{"compound": "In₃PAsSb", "space_group": "P3m1", "method": "MACE-MPA-0 (machine-learned potential)", "remark": "without LO-TO splitting", "highest phonon wavenumber at q = 0 (without LO–TO splitting) [1/cm]": 293}
{"compound": "SnGe", "space_group": "F-43m", "method": "MACE-MPA-0 (machine-learned potential)", "remark": "without LO-TO splitting", "highest phonon wavenumber at q = 0 (without LO–TO splitting) [1/cm]": 193}
{"compound": "Sc₂Ge₂Se₅", "space_group": "P3̄m1", "method": "DFT-LDA", "theoretical band gap [eV]": 0.8}
{"compound": "ZrSeTe", "system": "two-dimensional (2D) nanosheet, -1% in-plane uniaxial strain perpendicular to the shortest lattice vector", "method": "WC", "theoretical band gap [eV]": 0.0}
{"compound": "WNbS₂Te₂", "space_group": "P3m1", "method": "rev-vdW-DF2", "theoretical band gap [eV]": 0.0}
{"compound": "PdAu3Sn", "space_group": "P3m1", "method": "PW91", "mean density of states in a window of roughly ±0.2 eV centred on EF [states/eV per atom]": 0.420}
{"compound": "TiHfO₄", "space_group": "F4̄3m", "system": "keeping the GeHfO₄ lattice", "method": "DFT (PBEsol)", "low-frequency dielectric constant": 5, "lab value": "unstrained TiHfO4 (Pbcn): static permittivity 33.3 (ceramic, quenched (high) form)"}
{"compound": "Co₇Sn₄", "space_group": "P6̄m2", "method": "PET-OMat-S (machine-learned potential)", "stiffness matrix element C44 [GPa]": 28.70}
{"compound": "Sc₆AlInN₈", "space_group": "P2/m", "system": "uniaxial [010] strain of +1%", "method": "DFT (PBE)", "atomic volume [Å3/atom]": 11}
{"compound": "NbTi₃O₈", "space_group": "C2/m", "system": "-2.4% biaxial strain parallel to (100)", "method": "GFN1-xTB (tight binding)", "atomic volume [Å3/atom]": 9}
{"compound": "Be", "space_group": "P63/mmc", "system": "at 16 GPa", "method": "DFT-LDA", "ρ0λ along c [10⁻¹⁶ Ω m²]": 24.45}
{"compound": "VMn₂Al₄", "space_group": "Cmmm", "method": "DFT (PBE)", "largest local magnetic moment (spin contribution) [μ_B]": 1.830}
{"compound": "TiTaWMo", "space_group": "Cmm2", "system": "+1.6% biaxial strain in the (010) plane", "method": "WC", "mean density of states in a window of roughly ±0.2 eV centred on EF [states/eV per atom]": 1.105, "strain energy [meV atom⁻¹]": 6.897, "mean biaxial stress (tension positive) [GPa]": 4.446}
{"compound": "hexagonal-diamond germanium", "system": "uniaxial [112̄0] strain of +1%", "method": "Tersoff (force field)", "remark": "without LO-TO splitting", "highest phonon wavenumber at q = 0 (without LO–TO splitting) [1/cm]": 329, "lab value": "unstrained Ge (4-layer polytype, P63/mmc): highest zone-centre phonon 299 cm⁻¹ (powder, Raman)"}
{"compound": "YSnPBr", "space_group": "R3m", "system": "keeping the LuSnPBr lattice", "method": "r²SCAN+rVV10", "mean density of states in a window of roughly ±0.2 eV centred on EF [states/eV per atom]": 0.917, "avg. Fermi velocity vF [10⁵ m/s]": 1.951}
{"compound": "iron(III) oxide", "space_group": "R3̄c", "system": "uniaxial [0001] strain of -3%", "method": "rigid-ion Morse (force field)", "strain energy [meV atom⁻¹]": 6.779, "tension-positive uniaxial stress [GPa]": -7.468}
{"compound": "CaCdSn₂", "space_group": "P4/mmm", "system": "+2.4% biaxial strain parallel to (001)", "method": "DFT (PBE)", "mean density of states in a window of roughly ±0.2 eV centred on EF [states/eV per atom]": 0.424, "strain energy [meV atom⁻¹]": 5.922, "mean biaxial stress (tension positive) [GPa]": 1.712}
{"compound": "Al₄P₂AsSb", "space_group": "P4̄2m", "system": "uniaxial [110] strain of -2.4%", "method": "DFT (PBE)", "a-axis length [Å]": 5.672, "cell length c [Å]": 5.809, "calculated density [g/cm^3]": 3.258, "avg. NN distance rNN [Å]": 2.443, "minimum distance from Al to its nearest neighbors [Å]": 2.406, "maximum distance from Al to its first-shell neighbors [Å]": 2.604}
{"compound": "LaScO3", "space_group": "P-3m1", "method": "DFT (PBE)", "electron effective mass m* [m_e]": 1.75}
{"compound": "Sc₃BAl₂N₆", "space_group": "Amm2", "method": "PET-MAD-S 1.6 (machine-learned potential)", "formation energy from the elements [eV per atom]": -1.3}
{"compound": "B₆P₅N", "space_group": "Cm", "system": "shear strain of +4.5% between the [100] and [010] directions", "method": "r2SCAN meta-GGA", "electron effective mass m* [m_e]": 0.36}
{"compound": "iron(II) iodide", "space_group": "P3̄m1", "system": "-4.5% (0001) biaxial strain, out-of-plane dimension fixed", "method": "rev-vdW-DF2", "remark": "doubtful: the average over energy may be far from the value at the Fermi level itself, and can even change the other way", "mean density of states in a window of roughly ±0.4 eV centred on EF [states/eV per atom]": 1.066}
{"compound": "Sc₃In₂N₅", "space_group": "I4/mmm", "method": "DFT (PBE)", "remark": "doubtful", "low-frequency dielectric constant": 63}
{"compound": "Cu₂Ge₂Se₃Te", "space_group": "Pm", "method": "rev-vdW-DF2", "atomic volume [Å3/atom]": 20}